DFT results

Formula, Symmetry, Theory, Volume [Å³/atom], experiment
CsCl-type RhY, -, LDA, 18.8, volume = 19.77 Å³/atom (diffraction)
double perovskite AgBr6Cs2Tl, -, BLYP, 39.2, -
TmZn, Pm-3m, LAK, 22.3, volume = 21.70 Å³/atom (diffraction)
B6LaNi12, "Cmc21, No. 36", BLYP, 10.9, volume = 10.37 Å³/atom (diffraction)
spinel Cr2MnS4, -, PBE+U, 19.4, volume = 18.45 Å³/atom (diffraction)
AsIn, -, BEEF-vdW, 30.2, volume = 27.79 Å³/atom (diffraction)
CsHgSe3Y, "Cmcm, No. 63", BEEF-vdW, 33.5, "volume = 30.65 Å³/atom (153 K, diffraction)"
Magnéli phase O7Ti4, -, PBE+D3, 10.5, volume = 10.57 Å³/atom (diffraction)